[r2SCAN+U fit to orders] Ni2PtO4 (Cmmm), transition: Néel: Néel temperature in the mean-field approximation from a fit to the energies of magnetic configurations = 324 K, Curie–Weiss temperature ΘCW from exchange parameters fitted to magnetic orderings = -342 K, magnon bandwidth from energy mapping = 91 meV, spin-wave velocity vsw from exchange constants fitted to different magnetic orders = 32.9 km s⁻¹
[HSE06] H2Si2CO3 (C2): cell volume per atom = 11.7 Å^3/atom
[HSE06] B3SSe4 (P21/c): calculated smallest direct band-gap energy Eg,dir = 2.62 eV
[r2SCAN+rVV10] InO8Sb2Tl (Imm2): cell volume per atom = 12.5 Å^3/atom
[r²SCAN] C2KN2NiTl (P4/mmm): net magnetization = 0.00 μB per atom
[r2SCAN+rVV10] CuRhTe (P4/nmm): net magnetization = 0.00 μB per atom
[r2SCAN+rVV10] artroeite (AlF3H2O2Pb): cell volume per atom = 10.8 Å^3/atom [measured: volume = 11.03 Å³/atom (diffraction)]
[PBE] BHf2Ir6 (Fm-3m): cell volume per atom = 14.8 Å^3/atom
[HSE06, with the vacuum from r2SCAN] sodium antimonite(010) surface (C2/c), against: water: E_vac − E_VBM (HSE06) = 5.03 eV, HSE06 electron affinity = 2.67 eV
[PBE] Au2CsRb (P4/mmm): E_form = -0.30 eV atom⁻¹
[r²SCAN] CoNaS2 (I4/mcm): net magnetization = 0.00 μB per atom
[DD-r2SCANH] Na2Mg(CO3)2 (R-3): Eg^dir − Eg (DD-r2SCANH) = 0.10 eV
[PBE] Br3Cs2Tl (P-3m1): calculated smallest direct band-gap energy Eg,dir = 3.53 eV
[r2SCAN+rVV10] Mn2F7 (C2): E_form = -2.73 eV atom⁻¹
[r²SCAN] Be2Ni2Si (P-4c2): E_form = -0.14 eV atom⁻¹
[HSE06] Cu2Se4SnTl2 (C222): E_form = -0.34 eV atom⁻¹
[r²SCAN] MnO4Tc (Pnc2): cell volume per atom = 10.0 Å^3/atom
[r²SCAN] CaN4P2 (P21): cell volume per atom = 11.5 Å^3/atom
[PBE] Cu2O3 (R-3c): modulus of elasticity in shear = 47 GPa, tensile modulus = 130 GPa
[r2SCAN+rVV10] arsenic (P3m1): E_form = 0.11 eV atom⁻¹ [measured: As (yellow): formation enthalpy = 15 kJ/mol (298 K)]
[r2SCAN+rVV10] Br6SnSr5 (C2/m) (remark: the crystal is unstable): energy required to release solid Br = 3.53 eV per Br atom
[HSE06] InLuS2 (R-3m): calculated smallest direct band-gap energy Eg,dir = 2.60 eV
[r²SCAN] Lu5IrSb2 (I4/mcm): cell volume per atom = 25.1 Å^3/atom
[PBE] rock-salt gadolinium phosphide: calculated E_gap = 0.00 eV
[rev-vdW-DF2] CdCl4Ga (P-1): calculated E_gap = 2.75 eV
[r2SCAN+U] Ba2CoO3 (P4/nmm): volumetric mass density = 6.11 g/cm^3, decomposition energy (negative if stable) = 58 meV/atom
[PBEsol+U+V (U and V by linear response)] Li4O4Rh (P42/mcm), element: Rh: maximum local magnetic moment (PBEsol+U+V) = 1.39 μ_B
[r2SCAN+U+rVV10] Ag2Br4Fe (Pmn21): cell volume per atom = 28.7 Å^3/atom
[r2SCAN+rVV10] Ge2Hg3Te8Tl2 (P222): cell volume per atom = 33.4 Å^3/atom
[r²SCAN] Cd4Pt (I4/m): volumetric mass density = 11.30 g/cm^3, cohesive energy = 2.18 eV atom⁻¹, density of states at the Fermi level = 0.25 per eV per atom
[HSEsol] TlCaBr3 (Cmcm): calculated smallest direct band-gap energy Eg,dir = 4.59 eV, volumetric mass density = 5.07 g/cm^3, decomposition energy (negative if stable) = -7 meV/atom
[r2SCAN+rVV10] osmium tetrachloride (Cmmm): E_form = -0.68 eV atom⁻¹ [measured: OsCl4 (cubic, P4332): formation enthalpy = -255 kJ/mol (298 K)]